DFT results

compound & symmetry & case & theory & remark & result & experiment \\
\hline
rhombohedral antimony triiodide & - & - & PET-OMAD-S+D3(BJ) (machine-learned potential) & - & V/N 36.2 Å³ per atom & volume 42.20 Å³/atom (diffraction) \\
trigonal HfWVC3 & P-3m1 & at 5 GPa & PBE & - & density of states within about 0.4 eV of the Fermi energy 0.429 states/eV per atom & - \\
nevskite (bismuth monoselenide) & - & -0.5% biaxial strain in the (0001) plane & r²SCAN+D3(BJ) & - & total energy per atom referenced to zero strain 0.388 meV/atom; mean in-plane stress (negative in compression) -0.395 GPa & - \\
trigonal In2AlPAs2 & P3m1 & - & WC & doubtful: it includes the strain energy of another functional's geometry & formation energy from the elements -0.28 eV per atom & - \\
tetragonal ordered Hf0.25Zr0.75Se2 & P-4m2 & - & HSE06@PBE & - & computed direct gap Eg,dir 1.260 eV & - \\
NiO8Cl2 & - & isolated sheet & PBEsol & - & electron affinity (EA) 6.37 eV & - \\
rhombohedral Co2PdNi2 & R-3m & at 20 GPa & MACE-MPA-0 (machine-learned potential) & - & V/N 11.1 Å³ per atom & - \\
Mn2PBr & Cm & +1% uniaxial strain along [100] & r²SCAN & - & density of states within about 0.4 eV of the Fermi energy 0.204 states/eV per atom; maximum local spin moment 3.976 μB & - \\
Pb4Ge2Se4TeS & Amm2 & on the lattice of Pb4Sn2Se4TeS & RPBE & - & computed band-gap energy 0.74 eV & - \\
trigonal GaIn2Sb2As & P3m1 & - & MACE-MPA-0 (machine-learned potential) & - & V/N 32.1 Å³ per atom & - \\
rhombohedral ordered CdSe0.5Te0.5 & R-3m & - & PET-OMAD-S (machine-learned potential) & - & V/N 24.6 Å³ per atom & - \\
MnFe2Pt & Pmm2 & +3% uniaxial strain along [010] & PBE & - & lattice parameter along the a axis 2.958 Å; unit cell dimension b 4.290 Å; c 8.519 Å; calculated density 11.11 g/cc; average nearest-neighbor distance 2.561 Å; minimum first-shell coordination distance d_min of Fe 2.500 Å & - \\